DFT results

Crystal  Space group  measured  Theory  Cell volume per atom [A^3/atom]
Ir₄K₂BP₃  P4mm, #99  -  r2SCAN  19.6
HgPb₄Te₅  P3m1, #156  -  r²SCAN+rVV10  34.8
chalcopyrite BeSiAs₂  -  -  r2SCAN  18.9
calcium iridate  Cmcm, #63  volume = 11.34 Å³/atom (298 K, diffraction)  r²SCAN+rVV10  11.2
SnKH₃  R3m, #160  -  r2SCAN  20.8
InCl₃O₆  R32, #155  -  r2SCAN  20.0
CuSiP₂  I-42d, #122  -  r2SCAN  17.7
Zn2BeH2F4  C2  -  r2SCAN  11.9
BiMgK  P4/nmm, #129  -  r2SCAN  33.5
BaNdO₄B  Pmc2₁, #26  -  r2SCAN  15.3
Na7HgCd  F222  -  r2SCAN  32.5
Ag₂TmAsS₄  P2, #3  -  r²SCAN+rVV10  20.7
NiZrSb  P6₃mc, #186  -  r2SCAN  18.4
A15 Nb₃Si  -  Nb3Si (Pm-3m): volume = 18.79 Å³/atom (diffraction)  r2SCAN  16.5
Mo₂HgLaO₈  P-1, #2  -  r2SCAN  18.4
WHg₂Te₂O₈  P-1, #2  -  r2SCAN  18.9